{"compound": "K2PdSe2", "space_group": "Cmc2_1, orthorhombic", "method": "OFR2", "E_f [eV per atom]": -0.95}
{"compound": "CuAsN2", "space_group": "I-42d, tetragonal", "system": "constrained to the CuPN2 lattice", "method": "PBEsol+D3", "calculated bandgap [eV]": 0.73}
{"compound": "HfZrS3", "space_group": "C2/m, monoclinic", "method": "r2SCAN meta-GGA", "density of states within about 0.2 eV of the Fermi energy [states/eV per atom]": 0.443}
{"compound": "SrCd4Mg", "space_group": "P4/mmm", "method": "r2SCAN meta-GGA", "softest optical mode frequency at q = 0 (negative if unstable) [cm-1]": 53.81}
{"compound": "RbHg2ScTe4", "space_group": "I222, orthorhombic", "method": "rSCAN", "calculated bandgap [eV]": 1.52}
{"compound": "ordered Ga0.2Al0.8Sb0.2As0.8", "space_group": "Imm2, orthorhombic", "method": "DD-RSH-CAM", "calculated minimum direct band gap [eV]": 1.492}
{"compound": "C6H2F2N2O", "space_group": "P2_12_12_1, orthorhombic", "method": "rVV10", "E_f [eV per atom]": -0.22}
{"compound": "RaAgSCl", "space_group": "P4/nmm, tetragonal", "method": "HSE06 hybrid DFT", "cell volume per atom [Å³/atom]": 26.8}
{"compound": "NbIrAgAl", "space_group": "P42/mmc", "method": "SCAN", "density of states within about 0.2 eV of the Fermi energy [states/eV per atom]": 0.461}
{"compound": "ordered Ge0.6Sn0.4Se0.2Te0.8", "space_group": "Cm, monoclinic", "method": "PET-OMat-S (machine-learned potential)", "E_f [eV per atom]": -0.19}
{"compound": "CS2", "space_group": "Pnma, orthorhombic", "method": "rev-vdW-DF2", "calculated bandgap [eV]": 3.13}
{"compound": "Al2TeS4", "space_group": "C2/m, monoclinic", "system": "shear strain of +3% between the [010] and [100] directions", "method": "DFT-LDA", "hole effective mass mh* harmonically averaged over directions [m₀]": 0.995}
{"compound": "HgGa4As4Se", "space_group": "R3m", "method": "HSE06 hybrid DFT", "calculated minimum direct band gap [eV]": 0.946}
{"compound": "CsTlCu2F4", "space_group": "I222, orthorhombic", "method": "HSE06 hybrid DFT", "E_f [eV per atom]": -1.76}
{"compound": "CBr4N2S3", "space_group": "Pna21", "system": "at 1 GPa", "method": "TASK", "remark": "doubtful", "hole effective mass mh* harmonically averaged over directions [m₀]": 2.652}
{"compound": "Cr4AuGeC2", "space_group": "P-6m2, hexagonal", "method": "PBEsol+DMFT", "largest long-lived d-shell local moment in the paramagnetic state [μ_B]": 0.503, "instantaneous d-shell moment (maximum over sites) [μ_B]": 2.006, "quasiparticle mass enhancement factor m*/mb": 1.385}
{"compound": "LaAuO3", "space_group": "Ama2, orthorhombic", "method": "SevenNet-l3i5 (machine-learned potential)", "VRH shear modulus G [GPa]": 39.86, "Young's modulus E in the Hill approximation [GPa]": 105.0, "Poisson's ratio (Voigt–Reuss–Hill average)": 0.317, "longitudinal sound velocity vl (polycrystalline) [km s⁻¹]": 4.262, "polycrystalline transverse sound velocity [km s⁻¹]": 2.205, "ΘD (elastic) [K]": 294.4}
{"compound": "ordered Mg0.75Cd0.25O", "space_group": "Cmmm, orthorhombic", "method": "N12-SX", "electron band mass [m₀]": 0.34}
{"compound": "MoS2", "space_group": "P-6m2", "system": "-1.5% biaxial strain in the (0001) plane", "method": "HSE06+D3", "cell volume per atom [Å³/atom]": 17.7, "expt.": "unstrained MoS2 (R3m): volume 17.68 Å³/atom (diffraction)"}
{"compound": "CdSnO2", "space_group": "Pmn2_1, orthorhombic", "method": "r2SCAN meta-GGA", "unit-cell edge length a [Å]": 3.276, "lattice parameter b [Å]": 11.61, "cell length c [Å]": 3.358, "crystal density [g/cm^3]": 6.840, "mean distance to the closest neighbouring atom [Å]": 2.252}
{"compound": "SrMg2Cd2", "space_group": "I4/mmm, tetragonal", "method": "HISS", "calculated bandgap [eV]": 0.00}
{"compound": "PbCdSe2", "space_group": "P3m1, trigonal", "method": "SevenNet-l3i5 (machine-learned potential)", "E_f [eV per atom]": -0.52}
{"compound": "Ti2Nb3Co5", "space_group": "P4/mmm", "method": "HSE06 hybrid DFT", "E_f [eV per atom]": 0.06}
{"compound": "Au3Ge", "space_group": "Pmmn", "method": "vdW-DF", "remark": "doubtful: it includes the strain energy of another functional's geometry", "E_f [eV per atom]": 0.13}